KAgN2S6 in R3m / SOGGA / volume 20 Å³ per atom
Al$_{4}$GaInP$_{2}$As$_{4}$ in Cm, +2% biaxial strain in the (100) plane / r²SCAN / volume 24 Å³ per atom
orthorhombic PbO in Pnma, orthorhombic, pressurized to 2 GPa / r²SCAN+rVV10 / volume 18 Å³ per atom; vs lab value: PbO (P4/nmm) at ambient pressure: volume = 19.84 Å³/atom (diffraction)
InAl2PSb2 in Imm2 / PET-OMat-S (machine-learned potential) / volume 29 Å³ per atom
CsLi2F3 in Immm / r²SCAN / volume 13 Å³ per atom
tetragonal MgZnO$_{2}$ in P4/nmm, tetragonal / optB88-vdW / volume 10 Å³ per atom
In2Ga2Sb3As in P3m1 / r²SCAN+D4 / volume 30 Å³ per atom
tetragonal Au$_{2}$Cu$_{2}$InSn in I4mm, tetragonal / HSE / volume 18 Å³ per atom
tetragonal Lu$_{2}$NbPO$_{8}$ in P$\bar{4}$2m, tetragonal / mBEEF / volume 11 Å³ per atom
trigonal TaNbCN in P$\bar{3}$m1, trigonal / r²SCAN / volume 11 Å³ per atom
trigonal CdHg$_{5}$S$_{2}$Te$_{4}$ in P3m1, trigonal / r²SCAN+rVV10 / volume 32 Å³ per atom
monoclinic Zn$_{4}$Se$_{2}$STe in Pm, monoclinic / rVV10 / volume 24 Å³ per atom
orthorhombic Sc$_{3}$AlN$_{4}$ in Cmmm, orthorhombic, -1.5% biaxial strain parallel to (001) / r²SCAN / volume 10 Å³ per atom
tetragonal Y$_{2}$CuZnAs$_{2}$O$_{2}$ in P$\bar{4}$m2, tetragonal, +1.6% biaxial strain parallel to (110) / HSE / volume 17 Å³ per atom
hexagonal W$_{4}$VC$_{5}$ in P$\bar{6}$m2, hexagonal / PET-OMat-S (machine-learned potential) / volume 10 Å³ per atom
rhombohedral HgBiP in R3m, rhombohedral / GGA-PBEsol / volume 26 Å³ per atom
monoclinic RbHS in P2$_{1}$/m, monoclinic / PBEsol+D3 / volume 24 Å³ per atom
orthorhombic Fr$_{2}$PdPtH$_{4}$ in Amm2, orthorhombic / r²SCAN / volume 23 Å³ per atom
Sn6SSe3Te2 in Pmm2 / GGA-PBEsol / volume 27 Å³ per atom
tetragonal Ag$_{2}$ZnGeTe$_{4}$ in I$\bar{4}$2m, tetragonal / HISS / volume 30 Å³ per atom
Cs2KAlCl6 in Fm-3m / WC / volume 29 Å³ per atom
tetragonal BaNi$_{2}$Ge$_{2}$O$_{7}$ in I4/mmm, tetragonal / HSE (remark: not the ground state) / volume 11 Å³ per atom
Ga5PAs4 in I-4m2, +1.6% biaxial strain in the (001) plane / GFN1-xTB (tight binding) / volume 24 Å³ per atom
Mg2LaAs2 in P-3m1 / GGA-PBEsol / volume 24 Å³ per atom
tetragonal SrPtPb$_{3}$ in I4mm, tetragonal, pressurized to 5 GPa / MACE-MPA-0 (machine-learned potential) / volume 28 Å³ per atom
tetragonal AlBP$_{2}$ in P$\bar{4}$m2, tetragonal, uniaxial [110] strain of -0.5% / r²SCAN / volume 16 Å³ per atom
Ni3PdGa8 in Pm-3m / GGA-PBEsol / volume 15 Å³ per atom
monoclinic KBiO$_{2}$ in C2/c, monoclinic, +3% biaxial strain parallel to (010) / PET-MAD-S 1.6+D3(BJ) (machine-learned potential) / volume 19 Å³ per atom; vs lab value: unstrained KBiO2 (C2/c): volume = 18.92 Å³/atom (diffraction)
tetragonal ZrTaAg in P4/nmm, tetragonal / AM05 / volume 19 Å³ per atom
monoclinic PbGe in Cm, monoclinic, pressurized to 3 GPa / r²SCAN / volume 30 Å³ per atom
3R-AgGaO$_{2}$, uniaxial [11$\bar{2}$0] strain of -1% / PET-OMAD-S (machine-learned potential) / volume 12 Å³ per atom; vs lab value: unstrained AgGaO2 (Pna21): volume = 13.59 Å³/atom (293 K, diffraction)
orthorhombic BaZnGa in Imm2, orthorhombic / PET-OMat-S (machine-learned potential) / volume 27 Å³ per atom